Computed values

Q: What does rev-vdW-DF2 give for V2WMoTe8 in P3m1 (+1% biaxial strain in the (0001) plane, other dimensions held)?
A: The net magnetization is 0.15 μ_B/atom.

Task: estimate the SevenNet-0 (machine-learned potential) result for LuScSi2O7 in C2/c, #15 (C2 chemical order, 33% hetero-pairs).
Answer: enthalpy of formation -3.26 eV atom⁻¹

Task: estimate the HSE06@PBE result for W4Se5Te3 in P3m1.
Answer: calculated band gap Eg 0.69 eV

In the lab, YNbO4 (C2/c) at ambient pressure shows a band gap of 4.1 eV.
Q: What does SCAN give for YNbO4 in P-4m2, #115 (15 GPa)?
A: The calculated band gap Eg is 1.90 eV.

Q: What does DFT-LDA give for Pt2GeSi in Cm?
A: The density is 13.35 g cm⁻³, the mean NN distance is 2.427 Å, the lattice constant a is 11.94 Å, the cell parameter along the b axis is 7.257 Å, the cell parameter along the c axis is 5.636 Å and the conventional unit cell angle β is 90.17 deg.

Task: estimate the GFN1-xTB (tight binding) result for ZrSi7C8 in Pm, #6.
Answer: mean atomic volume 11.9 Å3/atom

Task: estimate the PW91 result for Cs2S3 in Cmc21, #36 (+5.4% [010]/[001] shear strain).
Answer: harmonic mean of the directional hole effective masses 3.394 m_e, strain energy Es 2.177 meV/atom and shearing stress 0.361 GPa

Q: What does MACE-MPA-0 (machine-learned potential) give for Fe5Co in P-3m1, #164 (-0.8% isotropic strain within the (0001) plane)?
A: The strain energy Es is 1.141 meV/atom and the average of the two in-plane principal stresses (tension taken as positive) is -1.933 GPa.

When AlN (hexagonal, P63mc) is measured, the density is 3.26 g/cm³ (theoretical).
Task: estimate the DFT-LDA result for AlN in Pa-3, #205.
Answer: density 3.469 g cm⁻³, mean NN distance 1.821 Å, lattice constant a 5.394 Å and shortest interatomic distance involving Al 1.821 Å

Experimentally, unstrained HfTe2 (octahedral, P-3m1) has a = 3.949, c = 6.651 Å (metal-rich sample).
Task: estimate the PBE+D3(BJ) result for HfTe2 in P-3m1 (+1.2% uniaxial strain along [0001]).
Answer: lattice constant a 3.876 Å, cell parameter along the c axis 6.638 Å, density 8.337 g cm⁻³, mean NN distance 2.872 Å, minimum first-shell coordination distance d_min of Hf 2.872 Å and maximum first-shell Hf–neighbour separation r_max 2.872 Å

Task: estimate the PW91 result for NiAs-type IrSn in P63/mmc, #194 (remark: without LO-TO splitting).
Answer: maximum zone-center phonon frequency (no LO-TO splitting) 171 cm⁻¹

Task: estimate the r2SCAN+D3(BJ)-ATM result for In5AlSb4As2 in Cm, #8.
Answer: enthalpy of formation -0.26 eV atom⁻¹

Task: estimate the GGA-PBE result for epsilon-FeSi.
Answer: lowest ω_opt(Γ) (< 0 if imaginary) 206.9 cm⁻¹

Q: What does MACE-MPA-0 (machine-learned potential) give for Fe4Mn in Fmmm, #69?
A: The enthalpy of formation is 0.03 eV atom⁻¹.

Q: What does GGA-PBEsol give for YHfZr3AlN2 in P3m1, #156 (10 GPa)?
A: The calculated band gap Eg is 0.00 eV.

Experiment gives unstrained BN (F-43m) a volume of 5.91 Å³/atom (diffraction).
Task: estimate the r2SCAN+D3(BJ)-ATM result for w-BN in P63mc, #186 (+0.8% isotropic strain within the (10-10) plane).
Answer: mean atomic volume 6.0 Å3/atom